r2SCAN meta-GGA gives triclinic Na$_5$Fe$_4$O$_8$ (No. 1) a formation energy of -1.64 eV per atom.
HSE06 hybrid DFT gives trigonal GeSbI$_2$ (No. 164) a calculated least direct gap of 0.90 eV.
Experiment gives Ba2BiTaO6 (R-3) a band gap of 3.2 eV (film, 40 nm, optical absorption). HSEsol gives rhombohedral Ba$_2$BiTaO$_6$ (No. 148) a calculated band gap of 3.47 eV.
r2SCAN meta-GGA predicts that orthorhombic LiGaB$_2$O$_5$ (No. 33) has a volume of 10.7 Å³ per atom.